Calculated properties

Zr8CoNiGa2 (space group No. 89)
functional: GGA-PBEsol
average volume per atom: 18.8 Å³ per atom

BaEr2CoO5 (space group No. 71)
functional: PET-OMat-S (machine-learned potential)
average volume per atom: 13.8 Å³ per atom
lab value: volume = 13.67 Å³/atom (diffraction)

Al3N2As (space group No. 119), (001) in-plane biaxial strain of +0.75%
functional: PET-OMAD-S (machine-learned potential)
average volume per atom: 13.8 Å³ per atom

MnPt7 (space group No. 139), +1% strain applied along the [110] axis
functional: r²SCAN
average volume per atom: 15.2 Å³ per atom

Bi2Te3-type In2Te3 (space group R-3m), at 2 GPa
functional: HSE06+D3(BJ)
average volume per atom: 27.8 Å³ per atom
lab value: In2Te3 (F-43m) at ambient pressure: volume = 35.18 Å³/atom (diffraction)

ScV2 (space group No. 191), (0001) in-plane biaxial strain of +2%
functional: HSE
average volume per atom: 16.7 Å³ per atom

BaLuMn2O6 (space group No. 123)
functional: GGA-PBEsol
average volume per atom: 11.1 Å³ per atom

Ni2Cu2Al3 (space group I4mm), -1.2% biaxial strain in the (001) plane
functional: GGA-PBEsol
average volume per atom: 12.0 Å³ per atom

Sn3Zn2Te5 (space group No. 166), at 2 gigapascals
functional: PET-MAD-S 1.6 (machine-learned potential)
average volume per atom: 27.4 Å³ per atom

Pt2NiSi3 (space group No. 160)
functional: PET-MAD-S 1.6 (machine-learned potential)
average volume per atom: 15.4 Å³ per atom

RbZnP (space group No. 187)
functional: PET-MAD-S 1.6 (machine-learned potential)
average volume per atom: 25.9 Å³ per atom

CBrN (space group No. 160)
functional: rVV10
average volume per atom: 21.2 Å³ per atom

Nb7Ge (space group No. 200)
functional: PET-OMat-S (machine-learned potential)
average volume per atom: 18.1 Å³ per atom

W6CoPtNi4 (space group No. 38), (100) in-plane biaxial strain of -4.5%
functional: r²SCAN
average volume per atom: 12.7 Å³ per atom

Nb3Ag2 (space group No. 194)
functional: HISS
average volume per atom: 20.4 Å³ per atom

FeCoPd6 (space group No. 123), (001) in-plane biaxial strain of -1.5%
functional: PET-OMat-S (machine-learned potential)
average volume per atom: 14.4 Å³ per atom